We ran the study of doping limits (r²SCAN, against HSE06's band edges) on SnMg3Li2P4 (P-3m1) and found that its n-type doping limit (E_CBM − E_F) is 0.10 eV. We ran r²SCAN on Sn3Pt4Ge (P63/mmc) and found that its magnetic moment per atom is 0.00 μ_B/atom. We ran PBEsol on Ru2Sr7O12 (Pbam) and found that its V/N is 14.6 Å3/atom. We ran HSE06 on Hf2Al2Ca3SiO12 (I41/acd) and found that its calculated smallest direct gap is 6.32 eV, its density is 5.18 g/cm³ and its energy above the convex hull of competing phases is -12 meV per atom. When RbK3Li12Nb16O32 (P-3m1) is calculated with r²SCAN, the magnetic moment per atom is 0.00 μ_B/atom. When Li3Y7Ge2S8 (P-1) is calculated with HSE06, the calculated smallest direct gap is 0.72 eV and the calculated energy gap including spin-orbit interaction is 0.28 eV. We ran HSE06 on aluminium monoxycarbide (Pna21) and found that its calculated smallest direct gap is 4.42 eV. We ran r²SCAN+rVV10 on InTe (Fm-3m) and found that its V/N is 29.6 Å3/atom. When it is measured, the volume is 29.22 Å³/atom (diffraction). We ran r²SCAN on TiNb3Re2B4 (Pmm2) and found that its V/N is 12.0 Å3/atom. We ran r²SCAN on Y3Rb2BO4N2 (R-3m) and found that its ion-clamped dielectric constant (r²SCAN) is 3.67. We ran r²SCAN on a (001)-oriented Cu2Ni9NbLi2Sb4 surface (I4/mmm) (NSP calculation) and found that its γ_surf is 0.29 J/m^2. When a (210)-oriented Sn2SrBaSe3S surface (P21) is calculated with r²SCAN, the γ_surf is 0.27 J/m^2. When scandium orthoniobate (Cmcm) is calculated with HSE06, the calculated smallest direct gap is 5.03 eV. Experiment gives ScNbO4 (P2/c) an optical gap of 4.8 eV (from a fit with excitons, not a Tauc plot, at room temperature, by diffuse reflectance, on a powder). We ran r²SCAN+U on Ca5V3O12(OH) (P63) (no spin) and found that its V/N is 13.2 Å3/atom. When a (210)-oriented NaBaGeTaO6 surface (F-43m) is calculated with r²SCAN, the γ_surf is 1.18 J/m^2. When strontium metatantalate (Fm-3m) is calculated with HSE06, the heat of formation is -3.09 eV atom⁻¹. We ran r²SCAN+rVV10 on a (102)-oriented AlHg2CuSe4 surface (I-4) and found that its γ_surf is 0.47 J/m^2. When α-disodium molybdate is calculated with r²SCANh, the heat of formation is -2.22 eV atom⁻¹. In the lab, it shows a formation enthalpy of -1469 kJ/mol (298 K, Barin's thermochemical tables). We ran HSE06 on CaSiP2 (I-42d) and found that its calculated band gap is 2.05 eV. We ran r²SCAN on NiCeSb (P63/mmc) and found that its V/N is 23.0 Å3/atom. When L12 vanadium trialuminide (Pm-3m) is calculated with r²SCAN, the density is 3.64 g/cm³, the energy above the convex hull of competing phases is 125 meV per atom, the cohesive energy is 4.07 eV atom⁻¹ and the N(E_F) is 0.50 per eV per atom. In the lab, VAl3 (I4/mmm) shows a density of 3.685 g/cm³ (X-ray). When Li5K27Si32 (P1) is calculated with HSE06, the magnetic moment per atom is 0.00 μ_B/atom. We ran r²SCAN on Ru3Y5 (P63/mcm) and found that its K_0 is 82 GPa. We ran r²SCAN+rVV10 on HgAg2GeTe4 (Pmn21) and found that its V/N is 31.6 Å3/atom. When Ac3Ba2AsS4 (I4/mmm) is calculated with r²SCAN, the calculated band gap is 0.00 eV. We ran r²SCAN on BaB2S (P4/mmm) and found that its density is 4.12 g/cm³, its energy above the convex hull of competing phases is 37 meV per atom and its cohesive energy is 5.56 eV atom⁻¹. When NiCo2W2TaB3 (Amm2) is calculated with r²SCAN, the density is 13.41 g/cm³, the energy above the convex hull of competing phases is 88 meV per atom, the cohesive energy is 6.67 eV atom⁻¹ and the N(E_F) is 0.60 per eV per atom. When interstitial H in PbSb2O6-type SrSb2O6 (P-31m) is calculated with the study of a defect in DD-RSH-CAM (with r²SCAN's lattice and size correction), the H⁺ interstitial formation energy for E_F at the top of the valence band (DD-RSH-CAM, chemical potential set by H2 gas) is -4.05 eV. When CuAg24Ca7F48 (Cmm2) is calculated with r²SCAN, the density is 5.07 g/cm³, the energy above the convex hull of competing phases is 71 meV per atom and the cohesive energy is 3.60 eV atom⁻¹. When TlAgZnSiS4 (I-4) is calculated with r²SCAN+rVV10, the magnetic moment per atom is 0.00 μ_B/atom. When MAB phase AlMo2B2 is calculated with r²SCAN, the density is 7.23 g/cm³, the cohesive energy is 5.91 eV atom⁻¹ and the N(E_F) is 0.372 per eV per atom. When rubidium niobate (P4mm) is calculated with HSE06, the calculated band gap is 3.10 eV.